Task: estimate the MACE-MPA-0+D3(BJ) (machine-learned potential) result for KNaH2Te2 in Pm (remark: doubtful: it relaxed to a cell whose proportions differ from the given one's by over 8%).
Answer: lowest optical phonon at the zone centre (negative if imaginary) -156.3 cm⁻¹

Task: estimate the GGA-PBEsol result for CoNi2Si6 in Immm (+3% biaxial strain in the (001) plane, other dimensions held).
Answer: density of states within about 0.2 eV of the Fermi level 0.183 states/eV per atom, energy relative to the unstrained cell 26.54 meV/atom and mean in-plane stress, positive in tension 10.27 GPa

Q: What does HSE06@PBE give for Mg4PbSiO8 in F-43m (+3% biaxial strain in the (111) plane)?
A: The calculated band gap is 3.1 eV.

Q: What does GGA-PBEsol give for K2NaGaAs2 in Ibam (-1% biaxial strain in the (001) plane) (remark: doubtful)?
A: The mean electronic relative permittivity is 7.776 and the long-wavelength refractive index (mean over directions) is 2.789.

Task: estimate the GW (G₀W₀@PBE) result for ordered Ga0.5In0.5N in R-3m.
Answer: calculated band gap 1.1 eV
In experiments on Ga0.5In0.5N (alloy, wurtzite, P63mc), the band gap is 1.75 eV (film, 295 K, optical absorption).

Task: estimate the GGA-PBEsol result for B2 iron rhodium in Pm-3m (-3% biaxial strain in the (001) plane).
Answer: density of states within about 0.2 eV of the Fermi level 1.151 states/eV per atom, mean Fermi velocity 2.907 10⁵ m/s, spin polarisation near the Fermi level -60.23 %, largest spin moment on one atom 3.100 μB, energy relative to the unstrained cell 15.28 meV/atom and mean in-plane stress, positive in tension -4.991 GPa
Measurements on unstrained FeRh (Pm-3m) find an ordered moment of 3.3 μB (for Fe, neutron diffraction).

Task: estimate the PET-OMat-S (machine-learned potential) result for a two-dimensional crystal of Hf3VSe8.
Answer: energy of formation -1.1 eV/atom

Task: estimate the PW91 result for TaNb5N6 in Cm.
Answer: calculated band gap 0.4 eV

Q: What does GFN1-xTB (tight binding) give for TiO2(B) in C2/m?
A: The bulk modulus is 142 GPa.
In the lab, TiO2 (rutile, P42/mnm) shows a bulk modulus of 222 GPa (K' fixed at 4, high-pressure X-ray diffraction).

Task: estimate the SevenNet-l3i5+D3(BJ) (machine-learned potential) result for ordered Sn0.25Si0.75O2 in Pmm2.
Answer: volume 9 Å³/atom

Task: estimate the LDA result for cadmium chloride in R-3m (+0.75% biaxial strain in the (0001) plane).
Answer: lowest optical phonon at the zone centre (negative if imaginary) 137.1 cm⁻¹

Q: What does r²SCAN give for In2GaPAs2 in P3m1?
A: The volume is 26 Å³/atom.

Q: What does PET-MAD-S 1.6 (machine-learned potential) give for LuYOsMg in F-43m?
A: The volume is 21 Å³/atom.

Q: What does PBE+SOC give for ordered Sn0.75Si0.25 in P-4m2 (-3% biaxial strain in the (100) plane)?
A: The energy relative to the unstrained cell is 16.90 meV/atom and the mean in-plane stress, positive in tension is -2.790 GPa.

Task: estimate the GGA-PBEsol result for NiAs-type nickel bismuthide in P6_3/mmc (-0.8% biaxial strain in the (11-20) plane).
Answer: density of states within about 0.2 eV of the Fermi level 0.626 states/eV per atom, energy relative to the unstrained cell 1.140 meV/atom and mean in-plane stress, positive in tension -1.216 GPa

Task: estimate the GGA-PBE result for MnCoPtNi in Pmmm (remark: doubtful).
Answer: energy of formation -0.2 eV/atom